DFT results

compound & space group & case & measured & functional & result \\
\hline
ScGe$_3$O$_6$H$_3$ & No. 160 & P = 1.5 GPa & - & DFT (r2SCAN) & a-axis length 11.23 Å; length of lattice vector c 4.706 Å; volumetric mass density 3.506 g cm⁻³; ⟨d$_{NN}$⟩ 1.404 Å; min. Sc–1NN distance 2.012 Å; largest Sc–ligand distance in the first coordination shell 2.253 Å \\
CoPt$_4$Ni$_3$Si$_4$ & No. 6 & biaxially strained by -1.5% in the (001) plane & - & DFT (r2SCAN) & a-axis length 5.793 Å; unit-cell parameter b 3.621 Å; length of lattice vector c 7.149 Å; volumetric mass density 12.49 g cm⁻³; ⟨d$_{NN}$⟩ 2.311 Å; min. Ni–1NN distance 2.209 Å \\
Ir$_2$Ni$_2$Ge$_3$Si & No. 6 & - & - & DFT (r2SCAN) & a-axis length 5.245 Å; unit-cell parameter b 3.565 Å; length of lattice vector c 6.144 Å; volumetric mass density 10.81 g cm⁻³; ⟨d$_{NN}$⟩ 2.396 Å; conventional-cell β 90.25 ° \\
beta-Li3TaO4 & C2/c & -1% uniaxial strain along [001] & Li3TaO4 (C2/c): a = 8.508, b = 8.516, c = 9.338 Å (diffraction, on the paper's own axes) & hybrid DFT (HSE06) & a-axis length 8.501 Å; unit-cell parameter b 8.549 Å; length of lattice vector c 9.182 Å; volumetric mass density 5.942 g cm⁻³; ⟨d$_{NN}$⟩ 1.965 Å; min. O–1NN distance 1.881 Å \\
MnCo & No. 221 & - & - & DFT (PBEsol) & a-axis length 2.809 Å; volumetric mass density 8.533 g cm⁻³; ⟨d$_{NN}$⟩ 2.433 Å; shortest interatomic distance involving Co 2.433 Å \\
Ga2Te3 & I41md & - & Ga2Te3 (zinc blende, F-43m): density = 5.57 g/cm³ & DFT (PBEsol) & a-axis length 7.652 Å; length of lattice vector c 11.74 Å; volumetric mass density 5.045 g cm⁻³; ⟨d$_{NN}$⟩ 2.596 Å \\
Fr$_2$Pd$_2$Br$_3$Cl$_3$ & No. 166 & - & - & DFT (r2SCAN) & a-axis length 7.329 Å; length of lattice vector c 17.93 Å; volumetric mass density 6.003 g cm⁻³; ⟨d$_{NN}$⟩ 2.797 Å \\
B19 TiPd & Pmma & +1% uniaxial strain along [001] & TiPd (Pmma): a = 4.56 Å (powder, X-ray diffraction, on the paper's own axes) & DFT (r2SCAN) & a-axis length 4.540 Å; unit-cell parameter b 2.774 Å; length of lattice vector c 4.924 Å; volumetric mass density 8.264 g cm⁻³; ⟨d$_{NN}$⟩ 2.714 Å; min. Ti–1NN distance 2.714 Å \\
TiGe3 & Cmcm & - & - & DFT (r2SCAN) & a-axis length 3.742 Å; unit-cell parameter b 19.00 Å; length of lattice vector c 3.771 Å; volumetric mass density 6.582 g cm⁻³; ⟨d$_{NN}$⟩ 2.559 Å \\
Fe5Pt4 & I4/mmm & spins alternating (001) planes & - & DFT (PBEsol) & a-axis length 7.811 Å; length of lattice vector c 3.822 Å; volumetric mass density 15.09 g cm⁻³; ⟨d$_{NN}$⟩ 2.475 Å \\
Y$_5$CoAg$_4$ & No. 123 & - & - & DFT (r2SCAN) & a-axis length 3.552 Å; length of lattice vector c 18.23 Å; volumetric mass density 6.753 g cm⁻³; ⟨d$_{NN}$⟩ 3.087 Å \\
AlGaN2 & P3m1 & P3m1 order with 25% unlike pairs & - & DFT (r2SCAN) & a-axis length 3.146 Å; length of lattice vector c 10.19 Å; volumetric mass density 4.744 g cm⁻³; ⟨d$_{NN}$⟩ 1.909 Å \\
Cu$_2$SiSe$_3$ & No. 8 & - & Cu2SiSe3 (β, monoclinic, Cc): density = 5.237 g/cm³ (X-ray density) & DFT (r2SCAN) & a-axis length 6.765 Å; unit-cell parameter b 11.55 Å; length of lattice vector c 3.888 Å; volumetric mass density 5.237 g cm⁻³; ⟨d$_{NN}$⟩ 2.327 Å \\
C6H6Cl6FeO9Ru2 & P-1 & - & a = 6.91, b = 11.773, c = 12.556 Å (single crystal, 120 K, single-crystal X-ray diffraction, on the paper's own axes) & r2SCAN+rVV10 & a-axis length 6.741 Å; unit-cell parameter b 11.69 Å; length of lattice vector c 12.41 Å; volumetric mass density 2.488 g cm⁻³; ⟨d$_{NN}$⟩ 1.412 Å; min. H–1NN distance 0.973 Å \\
BaCa3Ge4O12 & Pm & -3.6% biaxial strain in the (100) plane & - & DFT (PBEsol) & a-axis length 5.483 Å; unit-cell parameter b 7.278 Å; length of lattice vector c 5.170 Å; volumetric mass density 5.958 g cm⁻³; ⟨d$_{NN}$⟩ 1.977 Å; min. Ca–1NN distance 2.332 Å \\
Cd$_5$Hg$_2$STe$_6$ & No. 8 & biaxially strained by -2.4% in the (001) plane & - & hybrid DFT (HSE06) & a-axis length 14.80 Å; unit-cell parameter b 4.470 Å; length of lattice vector c 14.09 Å; volumetric mass density 6.316 g cm⁻³; ⟨d$_{NN}$⟩ 2.742 Å; min. Te–1NN distance 2.800 Å \\